[DFT (r2SCAN)] Ti2Ga5NaO12 (space group Pbam): cell volume per atom = 11.0 Å3/atom
[DFT-PBEsol] ordered CaMg0.5Cd1.5 (space group P63/mmc): cell volume per atom = 24.7 Å3/atom
[DFT (LDA)] Pt2Li5 (space group P4/mbm): cell volume per atom = 14.2 Å3/atom
[DFT (r2SCAN)] CoNi2Ga2Ge (space group Cmmm): cell volume per atom = 13.8 Å3/atom
[HSE06+D3] AlZnSbBr2 (space group C2221): cell volume per atom = 28.8 Å3/atom
[r2SCAN+rVV10] TeO2 (space group P3121): cell volume per atom = 15.2 Å3/atom; vs experimental value: TeO2 (P41212): volume = 14.70 Å³/atom (diffraction)
[DFT (r2SCAN)] Mg2GaSbO6 (space group R3): cell volume per atom = 10.4 Å3/atom
[r2SCAN+rVV10] AuK2Cs3Sb2 (space group P63/mmc): cell volume per atom = 44.0 Å3/atom
[DFT (r2SCAN)] ScMoO4 (space group C2/m): cell volume per atom = 11.5 Å3/atom
[DFT (r2SCAN)] Sc2Y3Ge3 (space group Cm): cell volume per atom = 23.1 Å3/atom
[DFT (r2SCAN)] NbRhP (space group Pnma): cell volume per atom = 14.2 Å3/atom
[DFT (r2SCAN)] SnNa6As (space group P-6m2): cell volume per atom = 27.7 Å3/atom
[DFT-PBEsol] TlPd (space group P6/mmm): cell volume per atom = 21.1 Å3/atom
[DFT (r2SCAN)] NaLiMoO4 (space group Imma): cell volume per atom = 12.1 Å3/atom
[r2SCAN+rVV10] ordered TlI1.5Br0.5 (space group P21/m): cell volume per atom = 37.8 Å3/atom
[r2SCAN+rVV10] Bi3Ba4Po5 (space group P-3m1): cell volume per atom = 41.8 Å3/atom
[DFT (r2SCAN)] NbAlPbSrO6 (space group Imm2): cell volume per atom = 13.6 Å3/atom
[DFT (r2SCAN)] SnGaCaN3 (space group R3m): cell volume per atom = 12.6 Å3/atom
[DFT-PBEsol] HgNi3RbS2 (space group R-3m): cell volume per atom = 21.6 Å3/atom
[r2SCAN+D4] PtS (space group P42/mmc): cell volume per atom = 18.5 Å3/atom; vs experimental value: volume = 18.36 Å³/atom (diffraction)
[r2SCAN+rVV10] TlNbI6 (space group R-3): cell volume per atom = 40.3 Å3/atom
[r2SCAN+rVV10] ZrKS2 (space group R-3m): cell volume per atom = 22.2 Å3/atom
[DFT (r2SCAN)] CeFeB4 (space group Cmmm): cell volume per atom = 10.1 Å3/atom
[DFT (r2SCAN)] InHgMg (space group I4mm): cell volume per atom = 23.1 Å3/atom
[r2SCAN+U] CrGa2LiF6 (space group Fm-3m): cell volume per atom = 12.6 Å3/atom
[DFT (r2SCAN)] Cs2BeTiO4 (space group F-43m): cell volume per atom = 16.3 Å3/atom
[r2SCAN+rVV10] Ba2IrNbO6 (space group Fm-3m): cell volume per atom = 13.2 Å3/atom
[r2SCAN+rVV10] BiPO4 (space group C2/c): cell volume per atom = 11.7 Å3/atom; vs experimental value: BiPO4 (P21/m): volume = 13.44 Å³/atom (diffraction)
[DFT-PBEsol] NbK2SbO6 (space group Fm-3m): cell volume per atom = 12.6 Å3/atom
[DFT (r2SCAN)] ZrCu2Tl2Se4 (space group C2/m): cell volume per atom = 23.6 Å3/atom
[DFT (r2SCAN)] IrCoB2 (space group Pmc21): cell volume per atom = 8.9 Å3/atom
[DFT (r2SCAN)] PtLiAs (space group F-43m): cell volume per atom = 16.5 Å3/atom